Computed values

r²SCAN+U gives monoclinic Ca₂NbVO₆ (P2₁/c) a bandgap pressure coefficient αP of -14.0 meV/GPa, a theoretical V(dE_g/dV) of 2.48 eV, a theoretical slope of the minimum direct gap vs. ln(V/V0) of 1.72 eV, a d ln M/d ln V of 0.26 and an inverse volume compressibility of 177 GPa.
r²SCAN gives tetragonal ordered In₀.₅Al₀.₅N (I4̄2d) a bandgap pressure coefficient αP of 27.3 meV/GPa, a theoretical V(dE_g/dV) of -4.74 eV, a theoretical slope of the minimum direct gap vs. ln(V/V0) of -4.74 eV and an inverse volume compressibility of 174 GPa.
r²SCAN+U gives CrSn(SO4)2 (C2/m) a bandgap pressure coefficient αP of -6.5 meV/GPa, a theoretical V(dE_g/dV) of 0.34 eV, a theoretical slope of the minimum direct gap vs. ln(V/V0) of 0.28 eV, a d ln M/d ln V of 0.04 and an inverse volume compressibility of 52.8 GPa.
r²SCAN predicts that rhombohedral Ba₂SrZn₃F₁₂ (R3̄m) has a bandgap pressure coefficient αP of 55.0 meV/GPa, a theoretical V(dE_g/dV) of -3.85 eV, a theoretical slope of the minimum direct gap vs. ln(V/V0) of -3.86 eV and an inverse volume compressibility of 69.9 GPa.
r²SCAN predicts that tetragonal TlIO₄ (thallium periodate) (I4₁/a) has a bandgap pressure coefficient αP of -208 meV/GPa, a theoretical V(dE_g/dV) of 5.55 eV, a theoretical slope of the minimum direct gap vs. ln(V/V0) of 4.98 eV and an inverse volume compressibility of 26.7 GPa.
r²SCAN gives tetragonal YScN₂ (P4/mmm) a bandgap pressure coefficient αP of -9.6 meV/GPa, a theoretical V(dE_g/dV) of 1.79 eV, a theoretical slope of the minimum direct gap vs. ln(V/V0) of 1.79 eV and an inverse volume compressibility of 186 GPa.
r²SCAN+U gives rhombohedral FeScF₆ (R3̄) a bandgap pressure coefficient αP of -90.7 meV/GPa, a theoretical V(dE_g/dV) of 1.07 eV, a theoretical slope of the minimum direct gap vs. ln(V/V0) of 1.07 eV, a d ln M/d ln V of 0.00 and an inverse volume compressibility of 11.8 GPa.
r²SCAN+rVV10 predicts that hexagonal PF₅ (phosphorus pentafluoride) (P6₃/mmc) has a bandgap pressure coefficient αP of 73.8 meV/GPa, a theoretical V(dE_g/dV) of -1.10 eV, a theoretical slope of the minimum direct gap vs. ln(V/V0) of -1.10 eV and an inverse volume compressibility of 15.0 GPa.
r²SCAN+rVV10 predicts that monoclinic AgAlTeSe (Cc) has a bandgap pressure coefficient αP of 64.6 meV/GPa, a theoretical V(dE_g/dV) of -3.57 eV, a theoretical slope of the minimum direct gap vs. ln(V/V0) of -3.57 eV and an inverse volume compressibility of 55.2 GPa.
r²SCAN predicts that hexagonal Ba₃(BO₃)(PO₄) (P6₃mc) has a bandgap pressure coefficient αP of 25.0 meV/GPa, a theoretical V(dE_g/dV) of -1.73 eV, a theoretical slope of the minimum direct gap vs. ln(V/V0) of -1.73 eV and an inverse volume compressibility of 69.4 GPa.
r²SCAN+rVV10 predicts that monoclinic Ba₂ZnAsN (P2₁/m) has a bandgap pressure coefficient αP of -5.6 meV/GPa, a theoretical V(dE_g/dV) of 0.27 eV, a theoretical slope of the minimum direct gap vs. ln(V/V0) of 1.21 eV and an inverse volume compressibility of 48.2 GPa.
r²SCAN predicts that La(H2PO2)3 (P-1) has a bandgap pressure coefficient αP of 111 meV/GPa, a theoretical V(dE_g/dV) of -3.28 eV, a theoretical slope of the minimum direct gap vs. ln(V/V0) of -3.47 eV and an inverse volume compressibility of 29.4 GPa.
r²SCAN+rVV10 predicts that TaNbSe4 (P-6m2) has a bandgap pressure coefficient αP of -27.2 meV/GPa, a theoretical V(dE_g/dV) of 0.91 eV, a theoretical slope of the minimum direct gap vs. ln(V/V0) of 1.19 eV, a d ln M/d ln V of 0.95 and an inverse volume compressibility of 33.4 GPa.
r²SCAN predicts that Ba2Y3Si2O8F5 (Pba2) has a bandgap pressure coefficient αP of 52.3 meV/GPa, a theoretical V(dE_g/dV) of -4.97 eV, a theoretical slope of the minimum direct gap vs. ln(V/V0) of -5.06 eV and an inverse volume compressibility of 95.1 GPa.
r²SCAN+rVV10 predicts that wurtzite MgSe (P63mc) has a bandgap pressure coefficient αP of 91.4 meV/GPa, a theoretical V(dE_g/dV) of -4.65 eV, a theoretical slope of the minimum direct gap vs. ln(V/V0) of -4.65 eV and an inverse volume compressibility of 50.9 GPa. In the lab, MgSe (Fm-3m) shows a bulk modulus of 62.8 GPa (powder, energy-dispersive X-ray diffraction under pressure).
r²SCAN gives Ge3P4 (P-43m) a bandgap pressure coefficient αP of -50.4 meV/GPa, a theoretical V(dE_g/dV) of 3.23 eV, a theoretical slope of the minimum direct gap vs. ln(V/V0) of 2.74 eV and an inverse volume compressibility of 64.1 GPa.